| crystal | space group | case | theory | result | measured |
|---|---|---|---|---|---|
| CdEuGeS<sub>4</sub> | Ama2, No. 40 | with r2SCAN cell and atomic positions | LC-ωPBE | calculated minimum vertical gap between the valence and conduction bands 7.18 eV | band gap = 2.5 eV (orthorhombic) |
| CsCuS6 | P-1 | - | DFT (PBE) | cell volume per atom 29.2 A^3/atom | volume = 25.24 Å³/atom (diffraction) |
| Cs2CrO4 | Pnma | - | r2SCAN+D4 | calculated minimum vertical gap between the valence and conduction bands 3.51 eV | - |
| HgCr2Se4 | Fd-3m | - | B3LYP | magnetic moment 0.86 μB/atom | saturation moment per atom = 0.771 μB (spinel, 4 K) |